{"compound": "rhombohedral TiSrO3", "space_group": "R-3, #148", "system": "(10-10) plane strained biaxially by +1.5%", "method": "rigid-ion Morse (force field)", "volume [Å³/atom]": 14.0, "expt.": "unstrained TiSrO3 (Pm-3m): volume 11.91 Å³/atom (diffraction)"}
{"compound": "cubic PdPtLa2", "space_group": "Fm-3m, #225", "method": "r2SCAN", "volume [Å³/atom]": 24.5}
{"compound": "MgZn2O3", "space_group": "P3m1", "method": "r2SCAN", "volume [Å³/atom]": 11.8}
{"compound": "tetragonal NbTl2FrS4", "space_group": "I-42m, #121", "method": "PET-MAD-S 1.6 (machine-learned potential)", "volume [Å³/atom]": 32.5}
{"compound": "GaIn4P2As3", "space_group": "I-4m2", "method": "B3LYP", "volume [Å³/atom]": 27.4}
{"compound": "hexagonal BiPdCe", "space_group": "P63/mmc, #194", "method": "HSE06", "volume [Å³/atom]": 25.9}
{"compound": "V2WMo", "space_group": "Fm-3m", "system": "at 6 GPa", "method": "PET-MAD-S 1.6 (machine-learned potential)", "volume [Å³/atom]": 14.1}
{"compound": "chalcopyrite ZnGeN2", "system": "(001) plane strained biaxially by -1%", "method": "r2SCAN", "volume [Å³/atom]": 11.3, "expt.": "unstrained ZnGeN2 (Pna21): volume 11.40 Å³/atom (diffraction)"}
{"compound": "tetragonal Na2Cs2OI2", "space_group": "I4/mmm, #139", "method": "r2SCAN+D3(BJ)", "volume [Å³/atom]": 34.0}
{"compound": "monoclinic SnPd5", "space_group": "C2/m, #12", "system": "(010) plane strained biaxially by +1.5%", "method": "HSE12s", "volume [Å³/atom]": 15.6}
{"compound": "Ge5SSe3Te", "space_group": "R3m", "system": "at 3 GPa", "method": "PBEsol", "volume [Å³/atom]": 21.0}
{"compound": "GeSi4", "space_group": "I-4m2", "system": "at 1.5 GPa", "method": "SCAN", "volume [Å³/atom]": 20.2}
{"compound": "trigonal Al2Fe7", "space_group": "P-3m1, #164", "system": "(0001) plane strained biaxially by +2.4%", "method": "r2SCAN", "volume [Å³/atom]": 12.5}
{"compound": "LiNbO3-type ZnTiO3", "space_group": "R3c", "method": "optB88-vdW", "volume [Å³/atom]": 10.5}
{"compound": "trigonal Al4Ga2P3Sb3", "space_group": "P3m1, #156", "method": "PET-MAD-S 1.6 (machine-learned potential)", "volume [Å³/atom]": 24.8}
{"compound": "tetragonal GaIr2Zr", "space_group": "P4/mmm, #123", "method": "MACE-MPA-0 (machine-learned potential)", "volume [Å³/atom]": 15.9}
{"compound": "Mo2Co3Cu", "space_group": "P-6m2", "method": "HSE12", "remark": "doubtful", "volume [Å³/atom]": 13.8}
{"compound": "monoclinic ordered BeSnP0.5As1.5", "space_group": "C2, #5", "system": "(001) plane strained biaxially by +3%", "method": "PET-OMAD-S (machine-learned potential)", "volume [Å³/atom]": 22.1}
{"compound": "tetragonal Al4CuNi2", "space_group": "I4/mmm, #139", "method": "PBEsol", "volume [Å³/atom]": 13.4}
{"compound": "Ca3GaO", "space_group": "Pm-3m", "method": "r2SCAN", "volume [Å³/atom]": 21.7}
{"compound": "rhombohedral InGeTe2", "space_group": "R-3m, #166", "system": "[1-100] axis strained uniaxially by +1%", "method": "PET-OMat-S (machine-learned potential)", "volume [Å³/atom]": 28.9}
{"compound": "rhombohedral Zr2NaPTe2", "space_group": "R-3m, #166", "method": "LDA", "volume [Å³/atom]": 23.0}
{"compound": "Pd2AuIn2", "space_group": "P3m1", "method": "WC", "volume [Å³/atom]": 19.0}
{"compound": "B1 YN", "method": "MACE-MPA-0 (machine-learned potential)", "volume [Å³/atom]": 14.8, "expt.": "volume 14.65 Å³/atom (diffraction)"}